Crystal	Symmetry	Case	expt.	Theory	Remark	Result
Ni7Si	Fm-3m	Ge_Si, 1 in 4	-	r2SCAN	doubtful: the average over energy may be far from the value at the Fermi level itself, and can even change the other way	DOS spin polarization near EF -58.25 %
antiperovskite Co3SnC	Pm-3m	Sb substituting for Sn, 1 in 7	-	PBEsol	-	DOS spin polarization near EF -10.76 %; total magnetic moment per cell 10.26 μ_B; largest on-site spin moment 0.496 μ_B
CoFe2Ni3	Cmmm	(010)-oriented surface, 10.4 Å film	-	HSE06	doubtful	DOS spin polarization near EF -41.73 %
NbO6RuSr2	Fm-3m	Pd_Ru, 1 in 4	-	r2SCAN	doubtful: a missing or small moment may come from starting with too little spin, or none	DOS spin polarization near EF -65.37 %; total magnetic moment per cell 2.943 μ_B; largest on-site spin moment 0.799 μ_B
Heusler Co2MnGa	Fm-3m	Re substituting for Ga, 25% Re	-	r2SCAN	doubtful: the average over energy may be far from the value at the Fermi level itself, and can even change the other way	DOS spin polarization near EF 33.21 %
CrP4Si4	P1	S_P (site 1 of 4), 1 in 16	-	r2SCAN	doubtful: the average over energy may be far from the value at the Fermi level itself, and can even change the other way	DOS spin polarization near EF -92.90 %
CCr3Ga	Cmcm	N_i^{0}, 30-atom cell	-	PBEsol	-	DOS spin polarization near EF -0.13 %
AlCu4Ni2	R3m	-	-	PBEsol	doubtful	DOS spin polarization near EF -17.70 %
KMnTe2	I-4m2	(100)-oriented surface, 6.4 Å film	-	PBEsol	doubtful	DOS spin polarization near EF 65.75 %
Al2CeGe2	P-3m1	(11-20)-oriented surface, 8.5 Å film	-	PBEsol	doubtful	DOS spin polarization near EF 61.41 %
manganese aluminum boride MAB phase	Cmmm	Sn_Al, 1 in 5	-	MS-B86bl	doubtful: the cells may be in different spin or electronic states, so their differences needn't come from the stated change	DOS spin polarization near EF 22.98 %; total magnetic moment per cell 5.261 μ_B; largest on-site spin moment 0.747 μ_B
CaFe2PSi	I4mm	V_Ca^{0}, 25-atom cell	-	HSE06	-	DOS spin polarization near EF 14.47 %; largest on-site spin moment 2.806 μ_B
FeGa2MnRu4	P4/mmm	Zn_Ga (site 1 of 2), 1 in 8	-	r2SCAN	doubtful: the average over energy may be far from the value at the Fermi level itself, and can even change the other way	DOS spin polarization near EF 59.54 %
CuNi	P6_3/mmc	Cu_Ni^{0}, 36-atom cell	-	r2SCAN	-	DOS spin polarization near EF -40.73 %; largest on-site spin moment 0.349 μ_B
TaCo2Al	Fm-3m	Cd substituting for Al, 1 in 8	-	r2SCAN	doubtful	DOS spin polarization near EF 89.62 %
Ga12Gd4Pd	Im-3m	Si_Ga (9-fold site), 1 in 24	-	PBEsol	doubtful	DOS spin polarization near EF -37.28 %; total magnetic moment per cell 55.2 μ_B
PtNiCu2	I-4m2	Co substituting for Cu (site 1 of 2), 25% Co	-	PBEsol	-	DOS spin polarization near EF -40.51 %; total magnetic moment per cell 3.023 μ_B; largest on-site spin moment 1.737 μ_B
Mn13Fe3	Amm2	-	-	PBEsol	doubtful	DOS spin polarization near EF -9.07 %; largest on-site spin moment 1.403 μ_B
Fe4Pd3Pt2	C2/m	(100)-oriented surface, 12.0 Å film	-	HSE06	doubtful	DOS spin polarization near EF -43.44 %
bcc tungsten	-	Gd_W, 1 in 32	-	HSE03	-	DOS spin polarization near EF -1.27 %; total magnetic moment per cell 7.049 μ_B; largest on-site spin moment 7.091 μ_B
PtNiF2	R-3m	(11-20) surface, 4.2 Å film	-	HSE06	doubtful	DOS spin polarization near EF -62.27 %
Fe2GeLa2Si	P4mm	Fe_Ge^{0}, 24-atom cell	-	HSE06	-	DOS spin polarization near EF -42.54 %; largest on-site spin moment 3.112 μ_B
full-Heusler AlCo2Fe	-	Ag_Co, 12.5% Ag	-	HSE06	doubtful	DOS spin polarization near EF 24.48 %
AlGa5Mn6	Cmmm	(010)-oriented surface, 17.1 Å film	-	r2SCAN	doubtful	DOS spin polarization near EF -27.59 %
GdSnO	P4/nmm	-	-	r2SCAN	-	DOS spin polarization near EF 5.58 %; largest on-site spin moment 6.920 μ_B
MnNi2Zn	Fm-3m	(110)-oriented surface, 6.0 Å film	-	HSE06	doubtful	DOS spin polarization near EF 22.03 %
AlGaMn4	Cmmm	(100)-oriented surface, 7.8 Å film	-	HSE06	doubtful	DOS spin polarization near EF -6.35 %
As2CuDy	P4/nmm	-	ordered moment = 10 μB (for Dy, give or take 1, at 2.5 K, by neutron diffraction, on a polycrystal)	r2SCAN	-	DOS spin polarization near EF -56.93 %; largest on-site spin moment 4.750 μ_B
VMnFeAl	F-43m	Sn substituting for Al, 1 in 8	-	r2SCAN	doubtful: the cells may be in different spin or electronic states, so their differences needn't come from the stated change	DOS spin polarization near EF -76.73 %; largest on-site spin moment 1.584 μ_B
MnPt3Sb8	R-3	(0001) surface, 3.7 Å film	-	HSE06	not the ground state	DOS spin polarization near EF -10.73 %; largest on-site spin moment 3.966 μ_B
SrMnSb2	P4/nmm	-	-	r2SCAN	not the ground state; doubtful	DOS spin polarization near EF -37.23 %
Se5V	Cmcm	-	-	MS-B86bl	-	DOS spin polarization near EF 43.32 %; largest on-site spin moment 1.262 μ_B